When FeScGe (P-62m) (double counting: fixed, bands: r2scan, kelvin: 600) is calculated with r²SCAN+DMFT at 600 K with a fixed double counting, paramagnetic, the DMFT gap in the paramagnetic phase is 0.0 eV, the max. long-lived local moment mz (DMFT, PM phase) is 1.27 μB and the largest DMFT instantaneous on-site magnetic moment (z component) is 2.11 μB.

We ran DFT-r2SCAN on Mo2YN3 (P-3) and found that its volume per atom is 12.2 Å3/atom.

We ran DFT-r2SCAN on Au3Pd5Ni4 (P4/mmm) and found that its rigidity modulus is 52 GPa and its modulus of elasticity is 143 GPa.

We ran r²SCAN+rVV10 on K2HgSn (P63/mmc) and found that its net magnetization is 0.00 Bohr magnetons per atom.

We ran DFT-HSE06 on ScBi3O6 (R-3) and found that its theoretical Eg is 3.46 eV.

We ran DFT-r2SCAN on nitratine (sodium nitrate) and found that its theoretical Eg is 3.65 eV.

When Cd5Fe18O32 (R3m) is calculated with r²SCAN+U, the net magnetization is 1.09 Bohr magnetons per atom.

When VPO5 (Pmmn) (no spin) is calculated with DFT-r2SCAN, the volume per atom is 13.6 Å3/atom. Measurements on VPO5 (Pnma) find a volume of 11.87 Å³/atom (diffraction).

When MnLiAs (P4/nmm) is calculated with r²SCAN+rVV10, the enthalpy of formation is -0.58 eV per atom.

When Cr2Ge3O10 (Cm) is calculated with r²SCAN+rVV10, the enthalpy of formation is -2.02 eV per atom.

We ran DFT-r2SCAN on a (310) slab of RuFe (Pm-3m) and found that its vacuum work function is 4.21 eV.

When ZrGa2O5 (P4/mmm) is calculated with DFT-r2SCAN, the calculated density is 5.15 g/cm³, the energy relative to the most stable decomposition products is 176 meV/atom and the atomisation energy per atom is 5.73 eV per atom.

When ZrCu2O4 (I41/a) is calculated with DFT-HSE06, the theoretical minimum direct energy gap is 3.52 eV, the theoretical fundamental gap including spin–orbit effects is 2.72 eV, the calculated density is 6.60 g/cm³ and the energy relative to the most stable decomposition products is 47 meV/atom.

We ran G0W0@r²SCAN on K3Sr7V3O24S3F2 (P3) (start: r²SCAN) and found that its smallest direct quasiparticle gap from G0W0 on top of r2SCAN is 7.26 eV and its r2SCAN-based G0W0 direct–fundamental gap difference is 0.00 eV.

When Mo3AlO6 (P63/m) is calculated with DFT-r2SCAN, the calculated density is 5.38 g/cm³, the energy relative to the most stable decomposition products is 351 meV/atom and the atomisation energy per atom is 5.65 eV per atom.

We ran DFT-r2SCAN on Fe2SrS4 (I422) and found that its rigidity modulus is 23 GPa and its modulus of elasticity is 57 GPa.

We ran DFT-r2SCAN on Pa3N4 (I-43d) (remark: the magnetic order is undecided) and found that its max. atomic moment is 0.23 μB, its saturation magnetization is 0.00 T, its spin polarization ratio at the Fermi energy (absolute value) is 0.00 % and its energy by which FM order is favored over the best competing order is -0.6 meV per magnetic atom.

We ran r²SCAN+rVV10 on Pd3NbTe3 (Pmmn) and found that its calculated density is 8.11 g/cm³, its energy relative to the most stable decomposition products is 25 meV/atom, its atomisation energy per atom is 4.38 eV per atom and its density of states at the Fermi level is 0.28 per eV per atom.

When palladium(II) disulfate (PdS2O7) (I4/m) is calculated with vdW-DF-cx, the calculated density is 2.86 g/cm³ and the energy relative to the most stable decomposition products is 13 meV/atom.

When RuZrNi2Cl12 (Pc) is calculated with r²SCAN+U+rVV10 (remark: the magnetic order is undecided), the max. atomic moment is 1.67 μB, the saturation magnetization is 0.06 T, the spin polarization ratio at the Fermi energy (absolute value) is 100 % and the energy by which FM order is favored over the best competing order is -1 meV per magnetic atom.

We ran r²SCAN+rVV10 on a (102) slab of SnZnAg2 (P4/mmm) and found that its γ_surf is 0.77 J/m^2.

When a (31-1) slab of BiTlKF6 (Pc) is calculated with DFT-r2SCAN, the γ_surf is 0.32 J/m^2.

When the (211) surface of Hf2Si (I4/mcm) is calculated with DFT-r2SCAN, the vacuum work function is 4.16 eV.

When ZrCoPd2 (P63/mcm) is calculated with DFT-r2SCAN, the enthalpy of formation is -0.54 eV per atom.